Simulation summary

Compound	Symmetry	System	Method	Remark	Result	expt.
ordered AlAs₀.₅P₀.₅	P3m1	-	GFN1-xTB (tight binding)	without LO-TO splitting	highest-frequency Γ mode without LO–TO splitting 389 cm-1	-
CrMoN₂	P6₃/mmc	-	MACE-MPA-0 (machine-learned potential)	-	incompressibility 394 GPa	-
titanium orthosilicate (TiSiO₄)	Cmmm	+1.5% biaxial strain in the (001) plane	r2SCAN	-	theoretical smallest valence-to-conduction band gap at the same k-point 1.631 eV	-
indium antimonide-I	-	-	HSE06+D3(BJ)-ATM+SOC	-	theoretical E_gap 0.15 eV	band gap 0.18 eV (sphalerite, at Γ)
PbTiO₄	Cmmm	-	LDA	-	V/N 11.9 Å³ per atom	-
indium monosulfide (InS)	I4/mcm	+0.75% uniaxial strain along [001]	PBE	-	average transverse strain -0.173 %	-
ordered GeS₀.₂₅Se₀.₇₅	Pm	-1.6% biaxial strain in the (001) plane	HSE06@PBE	-	theoretical E_gap 0.95 eV	GeS0.25Se0.75 (alloy, Pnma): band gap 1.27 eV (nanostructure, diffuse reflectance)
Au₂GeO₂	C2/c	-	PBE	-	electron band mass 0.77 m0	-
CeC3O6H3	R3m	-	HSE06+D3(BJ)	-	maximum local spin moment 0.977 μB	-
Ba₂TiSnO₆	P4/mmm	-2.4% biaxial strain in the (100) plane	rigid-ion Morse (force field)	-	V/N 13.1 Å³ per atom	-
AlBNAs	R3m	-	RPBE	-	V/N 12.9 Å³ per atom	-
FeMn₂SO₇	Cm	-	PBE+U	-	magnetization M 1.27 μB/atom	-
CoRuGeSi	Pmn2₁	-	PBE	-	theoretical E_gap 0.00 eV	-
In₆WO₁₂	R3̄	+0.75% biaxial strain in the (0001) plane	HSE06@PBE	-	theoretical E_gap 3.65 eV	-
bismuth tellurochloride (BiTeCl)	P6₃mc	-	PET-MAD-S 1.6+D3(BJ) (machine-learned potential)	without LO-TO splitting	highest-frequency Γ mode without LO–TO splitting 195 cm-1	-
Hf4ZrN5	R-3m	at 3 GPa	PET-OMat-S (machine-learned potential)	-	V/N 11.6 Å³ per atom	-
Cu₂HgSiTe₄	Aem2	-	r2SCAN	-	electron band mass 0.06 m0	-
Nb₅WC₃B₃	P3m1	at 7.5 GPa	SCAN	-	density of electronic states g(E) within roughly 0.4 eV on either side of the Fermi level 0.406 states/eV per atom	-
Cd₃Zn₂S₃Se₂	Cm	+1.12% shear strain between [001] and [010]	Stillinger-Weber (force field)	-	energy relative to the unstrained structure 0.281 meV atom⁻¹; shearing stress 0.334 GPa	-
PtCo5Pd2	P3m1	-	EAM (force field)	-	incompressibility 201 GPa	-
ordered In₀.₂₅Ga₀.₇₅Te	P3m1	-	r2SCAN+D3(BJ)	-	electron band mass 0.33 m0	-
CoAg	P3m1	spins ferromagnetic	rSCAN	-	density of electronic states g(E) within roughly 0.2 eV on either side of the Fermi level 0.530 states/eV per atom; average vF 5.275 10⁵ m/s; spin polarization ratio near the Fermi energy -49.26 %; maximum local spin moment 1.935 μB	-
1T-molybdenum disulfide	P3̄m1	-	LDA	-	V/N 16.4 Å³ per atom	MoS2 (R3m): volume 17.61 Å³/atom (diffraction)
Cr₂SbTe	P6̄m2	-1.2% biaxial strain in the (0001) plane	PBEsol	-	V/N 19.9 Å³ per atom	-
InAl₅Sb₆	Pmm2	-	PBEsol	-	directionally averaged hole effective mass (harmonic mean) 0.166 m0; polycrystalline shear modulus in the Voigt-Reuss-Hill approximation 27.55 GPa; Young's modulus (Voigt–Reuss–Hill average) 70.22 GPa; isotropic Poisson ratio (VRH) 0.275; HV (empirical estimate) 4.160 GPa	-
anhydrite (calcium sulfate)	-	+1% biaxial strain in the (100) plane, other dimensions held	optB88-vdW	-	electron band mass 0.52 m0	-
niobium ditelluride (NbTe₂)	-	2D slab, on the lattice of MoTe2	PBE	-	E_vac − EF 4.94 eV	-
ordered Sc₀.₅Al₀.₅N	C2/m	+1.6% biaxial strain in the (010) plane	PBE	-	longest N–X distance (X = first-shell neighbor) 2.317 Å; ε⊥ (normal to the (010) plane) -0.594 %	-
SrHfP2	R-3m	at 2 GPa	SevenNet-l3i5 (machine-learned potential)	-	lowest Γ-point phonon frequency excluding acoustic modes (imaginary reported as negative) 84.03 cm-1	-
zinc orthostannate (Zn₂SnO₄)	Pbam	-0.5% biaxial strain in the (001) plane	PBE	-	electron band mass 0.16 m0	unstrained Zn2SnO4 (Fd-3m): electron mass 0.23 m_e
MnAg₃	Cmmm	-	PBEsol	not the ground state	V/N 16.2 Å³ per atom	-
Mn₂SnS₄	Cmmm	+2.4% biaxial strain in the (001) plane	PET-OMat-S (machine-learned potential)	-	energy relative to the unstrained structure 6.464 meV atom⁻¹; average of the two in-plane principal stresses (tension taken as positive) 2.071 GPa	-